Computed values

optB86b-vdW run on tetradymite-type Bi2Se2Te finished: V/N = 30.7 A^3/atom; vs expt.: volume 29.43 Å³/atom (diffraction)
HSE06 run on HfPd2 (I4/mmm) finished: V/N = 16.9 A^3/atom
vdW-DF2 run on ZnIn6GeN8 (P-42m, #111) finished: V/N = 16.0 A^3/atom
PET-MAD-S 1.6 (machine-learned potential) run on SbAsV2O8 (P2, #3) finished: V/N = 16.1 A^3/atom